Computed values

r2SCAN run on Sc7Ti22TaW3N33 [P1] finished: magnetic moment = 0.00 μ_B/atom
r2SCAN run on CaN2 [I4/mmm] finished: calculated band gap Eg = 0.00 eV
r²SCAN+D4 run on monoclinic B22LiN22 [C2/m, no. 12] finished: formation enthalpy = -1.34 eV/atom
r2SCAN run on hexagonal BBe4C3NSi3 [P6_3mc, no. 186] finished: formation enthalpy = -0.37 eV/atom
r2SCAN run on orthorhombic Al2BaLa6N6Th [Amm2, no. 38] finished: E_surf for the lowest-energy termination of the most easily formed face = 0.71 J m-2, work function Φ for the most stable facet and termination = 2.00 eV
r2SCAN run on monoclinic O5SiSn3 [P2_1, no. 4] finished: calculated smallest direct gap = 2.18 eV
r2SCAN run on cubic Rh3V [Pm-3m, no. 221] finished: average volume per atom = 13.4 Å3/atom [experiment: volume = 13.55 Å³/atom (diffraction)]
r2SCAN run on tetragonal Cr2F12Mg3 [P-42_1m, no. 113] finished: compression modulus = 85 GPa
r2SCAN run on MnPd5Hg2 [C2/m] finished: average volume per atom = 16.2 Å3/atom
r2SCAN run on monoclinic strontium pyroniobate [P2_1, no. 4] finished: magnetic moment = 0.00 μ_B/atom
G0W0 with spin-orbit coupling run on monoclinic BiLiNaSbSe4 [P2/m, no. 10] finished: calculated band gap Eg = 1.22 eV
r²SCAN with the RPA's correction run on Cd3SiO5 [P4/nmm], neutral O vacancy finished: RPA-corrected oxygen vacancy formation energy = 3.11 eV